SmNiFeSn2 (space group I-4m2) | MACE-MPA-0 (machine-learned potential) | formation enthalpy: -0.29 eV per atom
tetragonal NaAg<sub>2</sub>BiS<sub>4</sub> (space group I-42m, #121) | r2SCAN | calculated band-gap energy: 0.00 eV
rhombohedral Sc<sub>2</sub>InAlO<sub>6</sub> (space group R3, #146), under biaxial strain of -2% in the (0001) plane | r2SCAN | a-axis length: 5.154 Å | cell length c: 14.11 Å | mass density: 5.030 g/cm³ | mean nearest-neighbour distance: 1.963 Å | minimum first-shell coordination distance d<sub>min</sub> of Sc: 2.022 Å | longest Sc–neighbour distance in the first coordination sphere: 2.200 Å
cubic MgZnSc<sub>4</sub>O<sub>8</sub> (space group F-43m, #216) | PBEsol | formation enthalpy: -3.19 eV per atom
HfTi2Nb2N5 (space group R3m), -2% uniaxial strain along [0001] | PBE (remark: doubtful) | average DOS within approximately ±0.2 eV of the Fermi level: 0.400 states/eV per atom
orthorhombic Ga (space group Cmce, #64), under biaxial strain of -1.2% in the (001) plane | PBEsol (remark: without LO-TO splitting) | maximum zone-center phonon frequency (no LO-TO splitting): 245 1/cm; vs measured: unstrained Ga (Cmce): highest zone-centre phonon = 246 cm⁻¹ (Raman scattering)
cubic As<sub>2</sub>O<sub>3</sub> | rev-vdW-DF2 (remark: without LO-TO splitting) | maximum zone-center phonon frequency (no LO-TO splitting): 740 1/cm; vs measured: As2O3 (P21/c): highest zone-centre phonon = 814 cm⁻¹ (Raman)
cubic SrO (space group Fm-3m, #225), at the lattice parameters of BaO | PBEsol | orientationally averaged effective hole mass (harmonic average): 0.840 mₑ
2H-NbS2 (space group P63/mmc), at 6 GPa | PBE+D3(BJ) | lowest Γ-point phonon frequency excluding acoustic modes (imaginary reported as negative): 21.55 1/cm
tetragonal TaNbC<sub>2</sub> (space group P4/mmm, #123), uniaxial strain ∥ [110]: -0.75% | PET-OMat-S (machine-learned potential) (remark: without LO-TO splitting) | maximum zone-center phonon frequency (no LO-TO splitting): 568 1/cm
alpha-Ti (space group P63/mmc), +1% uniaxial strain along [1-100] | LDA | calculated band-gap energy: 0.00 eV; vs measured: unstrained Ti (P63/mmc): band gap = 0 eV (a metal, no gap)
monoclinic NaLi<sub>2</sub>Sc<sub>3</sub>N<sub>3</sub>Cl<sub>3</sub> (space group Cm, #8), under biaxial strain of +2.4% in the (010) plane | PBEsol | V/N: 15.2 Å^3/atom
hexagonal MgZnNF (space group P-6m2, #187) | HSE06 | calculated band-gap energy: 1.06 eV
hexagonal SmTe (space group P6<sub>3</sub>/mmc, #194), NiAs-type before relaxation | LDA | average DOS within approximately ±0.2 eV of the Fermi level: 4.975 states/eV per atom | mean Fermi velocity ⟨v<sub>F</sub>⟩: 0.268 10⁵ m/s | spin polarization near the Fermi level: 97.64 % | highest spin magnetic moment among all atomic sites: 5.583 μB | ΔE relative to the B1 phase: 90.19 meV/atom
trigonal Cu<sub>2</sub>CdSnO<sub>4</sub> (space group P-3m1, #164) | PBEsol (remark: doubtful) | total magnetic moment per atom: 0.07 μ_B/atom
tetragonal TiMo<sub>3</sub>Co<sub>8</sub> (space group P-4m2, #115) | PBEsol | a-axis length: 4.623 Å | cell length c: 6.529 Å | mass density: 9.604 g/cm³ | mean nearest-neighbour distance: 2.427 Å | minimum first-shell coordination distance d<sub>min</sub> of Co: 2.303 Å | longest Co–neighbour distance in the first coordination sphere: 2.321 Å
orthorhombic SiGe<sub>7</sub> (space group Amm2, #38), uniaxial strain ∥ [010]: -1% | r2SCAN | calculated band-gap energy: 0.40 eV
tetragonal AgGa<sub>2</sub> (space group P4/mmm, #123) | r2SCAN | average DOS within approximately ±0.2 eV of the Fermi level: 0.324 states/eV per atom | mean Fermi velocity ⟨v<sub>F</sub>⟩: 10.06 10⁵ m/s
alpha-SnO (space group P4/nmm, #129), under biaxial strain of +2% in the (001) plane | r2SCAN+rVV10 | lowest Γ-point phonon frequency excluding acoustic modes (imaginary reported as negative): 111.5 1/cm
rhombohedral Sn<sub>4</sub>S<sub>7</sub>Se (space group R3m, #160) | PBE+D3 | calculated band-gap energy: 0.96 eV
tetragonal GaSe (space group I4/mcm, #140), uniaxial strain ∥ [110]: -2.4% | LDA | total energy per atom referenced to zero strain: 2.740 meV/atom | uniaxial stress (+ tensile, − compressive): -1.607 GPa
Ba2ScNbO6 (space group Pmm2), +2.4% biaxial strain in the (010) plane | CHGNet 0.3.0 (machine-learned potential) | total energy per atom referenced to zero strain: 9.753 meV/atom | average in-plane normal stress (+ tensile, − compressive): 4.343 GPa
IrCo2Ni (space group P-6m2), on the lattice of FeCo2Ni | PBEsol | average DOS within approximately ±0.2 eV of the Fermi level: 1.330 states/eV per atom | mean Fermi velocity ⟨v<sub>F</sub>⟩: 2.737 10⁵ m/s | spin polarization near the Fermi level: -17.55 % | highest spin magnetic moment among all atomic sites: 1.485 μB | unscreened plasma energy averaged over polarisation directions: 6.139 eV | unscreened plasma energy in the basal plane: 6.599 eV
D022 VPd<sub>3</sub>, +2.4% biaxial strain in (001), no Poisson relaxation | revPBE | average DOS within approximately ±0.2 eV of the Fermi level: 0.859 states/eV per atom | mean Fermi velocity ⟨v<sub>F</sub>⟩: 2.904 10⁵ m/s | spin polarization near the Fermi level: 49.29 % | highest spin magnetic moment among all atomic sites: 1.067 μB
trigonal Cd<sub>4</sub>SSe<sub>2</sub>Te (space group P3m1, #156) | Stillinger-Weber (force field) | second-order elastic constant C<sub>44</sub>: 26.91 GPa | Voigt-Reuss-Hill Poisson ratio ν<sub>VRH</sub>: 0.265 | longitudinal wave speed c<sub>L</sub> in a polycrystal: 3.975 km s⁻¹ | v<sub>t</sub> (polycrystal): 2.247 km s⁻¹ | Debye temperature from elastic constants: 243.9 K
tetragonal Pb<sub>2</sub>ZrTiO<sub>6</sub> (space group P4mm, #99) | r2SCAN0 | calculated direct gap E<sub>g</sub>,dir: 5.068 eV
orthorhombic PdAuBi<sub>4</sub>Sb<sub>4</sub> (space group C222, #21) | PBE | average DOS within approximately ±0.2 eV of the Fermi level: 0.553 states/eV per atom
Ti3Mo5 (space group C2/m), on the lattice of W3Mo5 | PBEsol | mean nearest-neighbour distance: 2.685 Å | avg. NN distance at the Ti site (8 neighbors): 2.723 Å
orthorhombic Al<sub>3</sub>PAsSb (space group Imm2, #44) | rev-vdW-DF2 | m<sub>e</sub>*: 0.19 mₑ
CuI (space group P4/nmm), +2% uniaxial strain along [110] | GW (G0W0 from PBE) | calculated direct gap E<sub>g</sub>,dir: 2.275 eV; vs measured: unstrained CuI (F-43m): band gap = 2.95 eV (298 K)
In2TeSe (space group R3m), -4.5% biaxial strain in the (0001) plane | PBE0@PBE | calculated band-gap energy: 1.81 eV
rhombohedral Zr<sub>4</sub>HfO<sub>10</sub> (space group R-3m, #166) | SevenNet-l3i5 (machine-learned potential) | formation enthalpy: -3.32 eV per atom